Simulation summary

At the PET-OMat-S (machine-learned potential) level, PdFePt$_3$Ni$_3$ (P$\bar{4}$m2) (remark: without LO-TO splitting) shows a top zone-centre optical mode of 247 cm-1.
At the DFT (PBEsol) level, PtCoO$_2$ (R$\bar{3}$m) (-4.5% strain applied along the [11$\bar{2}$0] axis) shows a volume per atom of 9.9 Å^3/atom.
According to DFT (PBEsol), InAlN2 (Cm) (+1.6% biaxial strain in the (001) plane, other dimensions held) (remark: without LO-TO splitting) has a top zone-centre optical mode of 727 cm-1.
According to HSE06@PBE, Cs$_2$SeBr$_6$ (Fm$\bar{3}$m) has a theoretical band-gap energy of 2.53 eV.
According to DFT (PBEsol), CsLiMoSe4 (F-43m) (remark: doubtful) has a hole effective mass (harmonic mean over directions) of 0.922 m0.
At the MACE-MPA-0 (machine-learned potential) level, InAlO$_3$ (R32) shows a bulk elastic modulus of 186 GPa.
According to HSE06@PBE, a 2D slab of BiSb$_3$Se$_4$Te$_2$ has a theoretical band-gap energy of 1.33 eV.
According to PET-OMAD-S (machine-learned potential), In$_4$GaAlN$_6$ (P3m1) has a lowest optical phonon frequency at Γ (imaginary shown as negative) of 49.07 cm-1.
At the LAK level, HfTiZr$_2$S$_8$ (C222) shows a theoretical band-gap energy of 0.55 eV.
At the DFT (PBE) level, Ni$_6$MgAlC$_2$ (P4/mmm) ((001) plane strained biaxially by +3%) shows a perpendicular strain ε$_⊥$ along the (001) normal of -1.846 %.
According to DFT (PBE), double perovskite Ba$_2$NiMoO$_6$ (under 4 GPa pressure) has a magnetic moment per atom of 0.20 Bohr magnetons per atom.
At the BLYP level, 9R Li (R-3m) (+1% uniaxial strain along [0001]) shows a near-Fermi-level density of states (DOS, window half-width ≈ 0.2 eV) of 0.490 states/eV per atom, a mean carrier speed at the Fermi energy of 7.697 10⁵ m/s, a strain energy per atom of 0.131 meV atom⁻¹ and a uniaxial stress (tension positive) of 0.285 GPa.
According to GFN1-xTB (tight binding), 4H-SiC (P6$_3$mc) (under uniaxial strain of -2.4% in the [0001] direction, other dimensions fixed) has a theoretical band-gap energy of 2.41 eV. Measurements on unstrained SiC (4H polytype, P63mc) find a band gap of 3.26 eV.
At the DFT (PBEsol) level, FeCo$_6$Pt (P4/mmm) (biaxially strained by +1.5% in the (110) plane, cell otherwise fixed) shows a mean nearest-neighbour distance of 2.509 angstrom, a shortest Pt–neighbor distance in the first coordination shell of 2.518 angstrom and a distance from Pt to its farthest first-shell neighbor of 2.582 angstrom.
According to DFT (PBEsol), ScIrSi3 (I4mm) (+4.5% uniaxial strain along [110], other dimensions held) has a near-Fermi-level density of states (DOS, window half-width ≈ 0.2 eV) of 0.320 states/eV per atom, a strain energy per atom of 15.81 meV atom⁻¹ and a uniaxial stress (tension positive) of 6.922 GPa.
At the DFT (PBEsol) level, Ag$_2$Ga$_2$SeS$_3$ (P1) (biaxially strained by +2.4% in the (001) plane, cell otherwise fixed) shows a strain energy per atom of 8.295 meV atom⁻¹ and a mean biaxial stress (tension positive) of 2.697 GPa.